{"compound": "ZnGeO3", "space_group": "Pnma", "system": "B substituting for Ge, 12.5% B", "method": "LDA", "total spin moment per cell [μB]": 1, "largest on-site spin moment [μB]": 0.522}
{"compound": "TiCu3O4", "space_group": "P2/m", "system": "neutral Cu vacancy (site 1 of 3), 32-atom cell", "method": "PBEsol", "electronic DOS in a window of about ±0.4 eV centered on the Fermi energy [states/eV per atom]": 0.393, "spin polarization ratio near the Fermi energy [%]": 4.21, "total spin moment per cell [μB]": 2.962, "largest on-site spin moment [μB]": 0.413}
{"compound": "hexagonal Fe3GeZr2", "space_group": "No. 194", "method": "r2SCAN", "cell length a [Å]": 5.014, "length of lattice vector c [Å]": 8.307, "experiment": "a = 5.02, c = 8.169 Å (MgZn2 type)"}
{"compound": "O3-NaS2Ti", "method": "SevenNet-l3i5 (machine-learned potential)", "average volume per atom [Å³/atom]": 18.5, "experiment": "volume 17.87 Å³/atom (diffraction)"}
{"compound": "hexagonal BTeZr2", "space_group": "No. 194", "system": "Br atom occupying a Te lattice site (BrTe), 25% Br substitution", "method": "PBEsol", "electronic DOS in a window of about ±0.4 eV centered on the Fermi energy [states/eV per atom]": 0.421}
{"compound": "trigonal Bi2NTi6 (0001)", "space_group": "No. 164", "system": "19.2 Å thick film", "method": "vdW-DF2", "electronic DOS in a window of about ±0.2 eV centered on the Fermi energy [states/eV per atom]": 1.272}
{"compound": "cubic InN", "system": "Ni atom occupying an In lattice site (NiIn), on 1 of 16 sublattice sites", "method": "r2SCAN", "calculated E_LUMO − E_HOMO [eV]": 0.000}
{"compound": "trigonal AgCo3Cu2 (11-20)", "space_group": "No. 156", "system": "6.4 Å thick film", "method": "optB88-vdW", "vacuum work function [eV]": 4.26}
{"compound": "orthorhombic Cu3Ge (001)", "system": "4.5 Å thick film", "method": "r2SCAN", "mean nearest-neighbor separation [Å]": 2.493, "slab thickness between the outermost nuclei [Å]": 2.588, "minimum interatomic distance [Å]": 2.491}
{"compound": "tetragonal Co4Ni5 (001)", "space_group": "No. 139", "system": "3.5 Å thick film", "method": "HISS", "remark": "doubtful: the run may have ended in a false, metastable or unconverged electronic or spin state", "electronic DOS in a window of about ±0.2 eV centered on the Fermi energy [states/eV per atom]": 0.217, "spin polarization ratio near the Fermi energy [%]": 42.89, "largest on-site spin moment [μB]": 2.342}
{"compound": "monoclinic RhY6Zn", "space_group": "No. 12", "system": "Al atom occupying a Zn lattice site (AlZn), on 1 of 4 sublattice sites", "method": "r2SCAN", "substitutional energy [eV]": 0.06}
{"compound": "cubic Al2OZr3 (001)", "space_group": "No. 213", "system": "5.5 Å thick film", "method": "LDA", "ionisation energy [eV]": 3.69}